Task: estimate the PET-MAD-S 1.6 (machine-learned potential) result for SnGe₂O₆ (C2/c) (+1% biaxial strain in the (001) plane, other dimensions held).
Answer: minimum optical phonon frequency ω_min at the Γ point (imaginary modes negative) 73.65 cm-1

Task: estimate the DFT (PBE) result for Ta₆AlSiC₄ (P-6m2).
Answer: volume 13.2 Å3/atom

Q: What does DFT (PBEsol) give for the La-Au-Ag-Al compound La₂AuAgAl₆ (P4mm) (-2% uniaxial strain along [010])?
A: The volume is 20.4 Å3/atom.

Q: What does SevenNet-0 (machine-learned potential) give for AgCu5Sn2 (Pm)?
A: The volume is 15.3 Å3/atom.

Task: estimate the vdW-DF-C09 result for the Rh-Ni-Cu compound RhNi₂Cu₂ (I4/mmm) (remark: doubtful: it includes the strain energy of another functional's geometry).
Answer: E_f 0.11 eV per atom

Q: What does MACE-MPA-0 (machine-learned potential) give for Al4PAs3 (I-42m)?
A: The E_f is -0.52 eV per atom.

Task: estimate the DFT (PBEsol) result for a 2D sheet of MnFeTe₂ (manganese iron telluride) (+2% uniaxial strain in its plane, at right angles to a shortest lattice vector, other dimensions held).
Answer: average nearest-neighbor distance 2.549 angstrom, thickness t measured between outermost atomic centres 3.593 angstrom, d_min(Fe–first shell) 2.549 angstrom and longest center-to-vertex distance in the Fe coordination polyhedron 2.565 angstrom

Task: estimate the HSE06@PBE result for half-Heusler LiMgP (+0.5% uniaxial strain along [110]).
Answer: calculated direct band gap 3.319 eV

Task: estimate the r2SCAN meta-GGA result for SnGeSiS₆ (Cc) (-3% biaxial strain in the (001) plane, other dimensions held).
Answer: electron band mass 0.58 mₑ

Measurements on unstrained Si (phase not stated) find a hole mass of 0.16 m_e (smallest effective mass).
Task: estimate the DFT (PBEsol) result for hexagonal diamond elemental silicon (+1.6% uniaxial strain along [0001]).
Answer: harmonic average of the effective mass of holes over crystal directions 0.261 mₑ, total energy per atom referenced to zero strain 3.113 meV per atom and uniaxial stress (+ tensile, − compressive) 3.109 GPa

In the lab, YFeO3 (Pnma) shows a volume of 11.19 Å³/atom (diffraction).
Q: What does CHGNet 0.3.0 (machine-learned potential) give for YFO (Pm-3m)?
A: The volume is 11.7 Å3/atom.

Q: What does PW91 give for TiGeO₄ (Cmmm) (+1% biaxial strain in the (100) plane)?
A: The total energy per atom referenced to zero strain is 3.115 meV per atom and the mean biaxial stress (tension positive) is 5.278 GPa.

Task: estimate the r2SCAN meta-GGA result for the Fe-Co-Ni compound Fe₂Co₂Ni (R3m) (remark: doubtful: it includes the strain energy of another functional's geometry).
Answer: E_f 0.03 eV per atom

Experiment gives InS (Pnnm) a band gap of 1.9 eV (single crystal, 300 K, optical measurements).
Task: estimate the HSE06 hybrid DFT result for InS (P63/mmc).
Answer: calculated bandgap 1.67 eV

In the lab, SiO2 (P3221) shows an optical gap of 8.5 eV (the onset of absorption, not the exciton's peak, at 80 K, by optical absorption, on a single crystal).
Q: What does B3LYP give for high quartz (silicon(IV) oxide)?
A: The calculated bandgap is 7.76 eV.

Task: estimate the DFT (PBEsol) result for a 2D sheet of molybdenum(IV) telluride.
Answer: harmonic average of the effective mass of holes over crystal directions 0.693 mₑ

Task: estimate the DFT-LDA result for zirconium chloride (P2/c).
Answer: electron band mass 2.22 mₑ

Task: estimate the PBE+D3(BJ) result for Bi₄S₃Te₃ (P2/m) (remark: without LO-TO splitting).
Answer: highest optical phonon frequency at Γ 228 cm-1

Task: estimate the DFT (PBEsol) result for InBSb₂ (P3m1) (+1.6% biaxial strain in the (11-20) plane).
Answer: near-Fermi-level density of states (DOS, window half-width ≈ 0.2 eV) 0.284 states/eV per atom, Fermi velocity averaged over the Fermi surface 5.019 10⁵ m/s, total energy per atom referenced to zero strain 4.069 meV per atom and mean biaxial stress (tension positive) 1.625 GPa

Measurements on CoFe2O4 (Fd-3m) find a saturation moment per atom of 0.529 μB (spinel, 0 K).
Task: estimate the RPBE result for CoFe2O4 (Fd-3m).
Answer: magnetic moment per atom 0.71 μ_B/atom

Q: What does PBE+D3(BJ) give for CdGeS₃ (R3m) (on the lattice of ZnGeS3)?
A: The calculated bandgap is 0.00 eV.

Task: estimate the HSE06 hybrid DFT result for defect chalcopyrite CdGa2Te4 (I-4).
Answer: calculated bandgap 1.84 eV

Task: estimate the HSE06@PBE result for a sheet of WMoS4 (+2% uniaxial strain along a shortest lattice vector).
Answer: calculated bandgap 2.31 eV

Q: What does revTPSS give for the Ag-Co-Ni compound AgCo₂Ni (P4mm) (on the lattice of FeCo2Ni)?
A: The near-Fermi-level density of states (DOS, window half-width ≈ 0.2 eV) is 0.845 states/eV per atom, the Fermi velocity averaged over the Fermi surface is 3.403 10⁵ m/s, the spin polarisation near the Fermi level is -64.86 % and the maximum local spin moment is 1.630 μB.

Task: estimate the DFT (PBE) result for a sheet of GaS (+1.2% biaxial strain in its plane).
Answer: calculated direct band gap 2.177 eV

Q: What does PET-MAD-S 1.6 (machine-learned potential) give for Pb₂CdSn₂Te₅ (lead cadmium tin telluride) (P4mm) (remark: without LO-TO splitting)?
A: The highest optical phonon frequency at Γ is 134 cm-1.

Task: estimate the HSE06@PBE result for HfGe₃Si₂N₈ (C2).
Answer: calculated bandgap 3.16 eV

Q: What does PBE+SOC give for PbGe (lead germanide) (I-4m2) (on the lattice of PbSn)?
A: The calculated bandgap is 0.00 eV.

Q: What does HSE06 hybrid DFT give for HfZrO4 (I-4m2)?
A: The calculated bandgap is 5.75 eV.

Q: What does DFT (PBE) give for Hf₅CN₄ (R-3m) (+0.75% uniaxial strain along [1-100])?
A: The calculated bandgap is 0.00 eV.

Q: What does DFT-LDA give for MgZnCl₄ (magnesium zinc chloride) (P2/m) (remark: doubtful)?
A: The harmonic average of the effective mass of holes over crystal directions is 1.850 mₑ.

Task: estimate the DFT (PBEsol) result for SnGeO₄ (Cmmm) (+2% biaxial strain in the (001) plane).
Answer: longest center-to-vertex distance in the Sn coordination polyhedron 2.125 angstrom and out-of-plane strain ε_⊥ for the (001) orientation -1.277 %